CsRbS in F-43m by r2SCAN → calculated minimum direct energy gap 2.794 eV
LaAuSe₂ in C2/m, no. 12, (001) plane strained biaxially by -1% by HSE06 → calculated minimum direct energy gap 1.957 eV
Au₂SiSe₃ in Cc, no. 9 by r²SCAN+SOC → calculated minimum direct energy gap 1.426 eV
ZnGa2Te4 in P-42m, on the lattice of ZnAl2Te4 by LAK → calculated minimum direct energy gap 1.089 eV; vs experiment: unstrained ZnGa2Te4 (defect chalcopyrite, I-4): band gap = 1.35 eV (298 K, structure assignment uncertain)
spinel ZnGa2O4 in Fd-3m, -1% uniaxial strain along [111] by r²SCAN+D3(BJ)-ATM → calculated minimum direct energy gap 3.430 eV
CdGaAlSe₃Te in P1, no. 1 by M06 → calculated minimum direct energy gap 2.981 eV
CsHO in Cmc2₁, no. 36, (001) plane strained biaxially by -1.5% by r²SCAN+D3(BJ) → calculated minimum direct energy gap 4.560 eV
RbKPdBr₄ in Pmmm, no. 47, external pressure of 6 GPa by r²SCANh → calculated minimum direct energy gap 1.978 eV
ordered In₀.₅Ga₀.₂₅Al₀.₂₅P in Pmm2, no. 25 by evGW0@r²SCAN → calculated minimum direct energy gap 2.150 eV
Sr₃SiO₅ in P4̄3m, no. 215, lattice fixed to that of Ba₃SiO₅ by WC → calculated minimum direct energy gap 2.649 eV
ordered InAs₀.₂Sb₀.₈ in Cm, no. 8 by HSE06 → calculated minimum direct energy gap 0.212 eV
CuAgZnGeS₄ in I4̄, no. 82 by PBEsol → calculated minimum direct energy gap 0.308 eV
ordered Zr₀.₅Hf₀.₅GeO₄ in Immm, no. 71, external pressure of 5 GPa by SCAN0 → calculated minimum direct energy gap 4.534 eV
LiO in P4₂/mnm, no. 136, external pressure of 3 GPa by RS-DDH → calculated minimum direct energy gap 8.124 eV; vs experiment: LiO (P63/mmc) at ambient pressure: optical gap = 3.0 eV (powder, 295 K, UV/Vis diffuse reflectance)
full-Heusler NbFe2Al in Fm-3m by HSE06 → calculated minimum direct energy gap 1.173 eV
CsNbO₃ in P4mm, no. 99 by SCAN → calculated minimum direct energy gap 2.955 eV
K₂ScSbTe₃S in Pm, no. 6, +1.2% uniaxial deformation along [001] by PBEsol → calculated minimum direct energy gap 1.419 eV
BaTa₂O₆ in P3̄1m, no. 162 by N12-SX → calculated minimum direct energy gap 6.260 eV; vs experiment: BaTa2O6 (tetragonal, P4/mbm): band gap = 3.8 eV
NaLiCd3O4 in Cm by HSE06 → calculated minimum direct energy gap 1.832 eV
CdZnGeO₄ in Imma, no. 74, lattice fixed to that of CdZnSnO₄ by evGW0@PBEsol → calculated minimum direct energy gap 1.411 eV
Cu₆TaVSe₈ in P4̄m2, no. 115 by PBEsol → calculated minimum direct energy gap 1.104 eV
dolomite-type SrMgC₂O₆ by r²SCAN+D4 → calculated minimum direct energy gap 5.928 eV
B₃As₂Sb in I4̄m2, no. 119 by evGW0@r²SCAN → calculated minimum direct energy gap 1.612 eV
ordered Ga₀.₂Al₀.₈As in I4̄m2, no. 119 by r2SCAN → calculated minimum direct energy gap 1.812 eV